First-principles data

HISS gives the (101) surface of Sc2Cu2In [P4/mbm] (12.3 Å film) a calculated band gap of 0.00 eV.
BEEF-vdW predicts that Ba2TiRuO6 [I4/mmm] has a DOS within ~0.4 eV of E_F of 0.276 states/eV per atom, a spin polarization ratio near the Fermi energy of -67.64 % and a maximum atom-resolved spin moment of 1.359 Bohr magnetons.
PBEsol predicts that PdPtGe [I-4m2] has a stiffness matrix element C13 of 160.8 GPa, a stiffness matrix element C33 of 198.7 GPa, a stiffness matrix element C44 of 54.65 GPa, a Poisson's ratio (Voigt–Reuss–Hill average) of 0.386, a longitudinal sound velocity v_l (polycrystalline) of 4.355 km/s and a v_t (polycrystal) of 1.875 km/s.
r²SCAN predicts that the (0001) surface of Ni3AuSb8 [R-3] (3.6 Å film) (remark: doubtful) has a DOS within ~0.2 eV of E_F of 0.478 states/eV per atom.
PBEsol predicts that a neutral Ru vacancy defect (Vac(Ru)) in intermetallic Sc3Ru2IrAl3 [P-62m, no. 189] (27-atom supercell, elemental reference states) has a formation energy of 1.07 eV.
When HoAu2 (I4/mmm) is measured, the volume is 20.15 Å³/atom (diffraction). PBEsol predicts that HoAu2 [I4/mmm] has a mean atomic volume of 20.4 Å3/atom.
HSE06 gives a (0 1 0)-oriented surface of Sc6SiS5 [C2/m, no. 12] (16.5 Å thick film) a calculated band gap of 0.00 eV.
HSE06 predicts that P substituting for Te (next to 2 V and 1 Zr) in a sheet of ZrV2Te6 (1 in 18) has a DOS within ~0.4 eV of E_F of 0.232 states/eV per atom and a maximum atom-resolved spin moment of 1.869 Bohr magnetons.
r²SCAN predicts that a K dopant on a Sr site (K(Sr)) in SrRu2BGe2 [P4/mmm, no. 123] (1 in every 4 substituted) has a substitution energy E_sub of 1.52 eV.
r²SCAN gives a freestanding sheet of tungsten molybdenum selenide W2Mo3Se10 an electron affinity of 3.92 eV.
HSE06 gives the cesium gold germanide Cs3AuGe4 [Pmmn, no. 59] a calculated band gap of 1.37 eV.
WC gives neutral O in an interstitial position (O(i)) in intermetallic SrMg6Au4 [P-6m2, no. 187] (33 atoms/cell) a DOS within ~0.4 eV of E_F of 0.390 states/eV per atom.
r²SCAN gives a (1 0 0)-oriented surface of lead cadmium telluride Pb4CdTe5 [C2/m, no. 12] (11.6 Å thick film) an electron affinity of 3.96 eV.
HSE06 gives the (110) surface of RuNi4Al5 [P4/mmm] (8.3 Å film) (remark: doubtful: it includes the strain energy of another functional's geometry) a specific surface energy of 1.89 J/m^2.
HSE06 gives a Sr dopant on a Rb site (Sr(Rb)) (7-fold site) in Rb2LiAsO4 [P2_1, no. 4] (1 in every 8 substituted) a calculated width of the largest electronic gap close to E_F of 2.159 eV, a calculated HOMO-LUMO gap of 1.782 eV, a total spin moment per cell of 1 Bohr magnetons and a maximum atom-resolved spin moment of 0.239 Bohr magnetons.
PBEsol gives intermetallic LaZn2GaAl [Imm2, no. 44] a heat of formation of -0.49 eV/atom.
r2SCAN+SOC predicts that a La dopant on a Ba site (La(Ba)) in barium titanium oxide Ba2Ti5O9 [P4/mmm, no. 123] (1 in every 4 substituted) has a DOS within ~0.4 eV of E_F of 0.313 states/eV per atom.
r2SCAN+rVV10 gives a (10-10)-oriented surface of strontium nickelate [P6_3mc, no. 186] (18.5 Å thick film) an electron affinity of 2.89 eV.
PBEsol gives a (0 0 1)-oriented surface of In2S2Se [C2/c, no. 15] (14.9 Å thick film) a specific surface energy of 0.16 J/m^2.
optB88-vdW predicts that MAX-phase niobium gallium carbide has a DOS within ~0.4 eV of E_F of 0.417 states/eV per atom.
PBEsol predicts that the (110) surface of NiCu4 [I4/m] (7.9 Å film) has a specific surface energy of 2.11 J/m^2.
r²SCAN gives a (110) film of TaOsSb (about 13 Å thick (on the ordered crystal's own axes)) a work function of 4.28 eV.
GFN1-xTB (tight binding) predicts that a neutral Se-on-Mo antisite defect (Se(Mo)) (site 2 of 2) in niobium tungsten molybdenum selenide NbWMo2Se8 [Cm, no. 8] (24 atoms/cell) has a DOS within ~0.4 eV of E_F of 0.608 states/eV per atom.
BEEF-vdW predicts that a (0 0 1)-oriented surface of intermetallic LaPd4Sn2 [P4_2/mnm, no. 136] (10.6 Å thick film) (remark: doubtful: it includes the strain energy of another functional's geometry) has a specific surface energy of 1.16 J/m^2.